Computed values

With PET-OMat-S (machine-learned potential), we obtain for MgBiSe₂Br (space group No. 12) an energy of formation of -0.9 eV per atom.

Calculations on Mo₂GeSn (space group No. 166) with rev-vdW-DF2 yield an energy of formation of 0.8 eV per atom.

In experiments on AuCu (P4/mmm), the formation enthalpy is -17.99 kJ/mol, or -0.09323 eV/atom (320 K, liquid tin solution calorimetry). Calculations on AuCu (space group No. 221) with GGA-PBEsol yield an energy of formation of -0.1 eV per atom.

With rVV10, we obtain for Zr3TiS8 (space group R-3m) an energy of formation of -1.6 eV per atom.

With r²SCAN, we obtain for Be₂Sn₂PAs₃ (space group No. 5) an energy of formation of -0.3 eV per atom.

Calculations on PtTeF2 (space group P21/m) with r²SCAN+rVV10+SOC yield an energy of formation of -1.2 eV per atom.

Calculations on RbCdP (space group P63/mmc) with GGA-PBEsol yield an energy of formation of -0.3 eV per atom.

Calculations on Ca₃HfZr₂Bi₆ (space group No. 12) with PET-OMAD-S (machine-learned potential) yield an energy of formation of -0.6 eV per atom.